First-principles data

orthorhombic Ni₂CoMn (space group Pmmm) / PET-OMat-S (machine-learned potential) (remark: not the ground state; without LO-TO splitting) / highest phonon wavenumber at q = 0 (without LO–TO splitting): 268 cm-1
rhombohedral RbAsF₆ (space group R3̄) / HSE03 / calculated lowest direct band-gap energy E_dir: 7.040 eV
alpha-GeSe, free-standing 2D crystal, 5 layers / LDA / calculated band gap: 0.7 eV; vs expt.: GeSe (Pnma): band gap = 1.26 eV (nanostructure, 4 layers, diffuse reflectance)
triclinic PbPt₂O₄ (space group P1̄) / PBEsol (remark: doubtful) / DOS within ~0.4 eV of EF: 0.305 states/eV per atom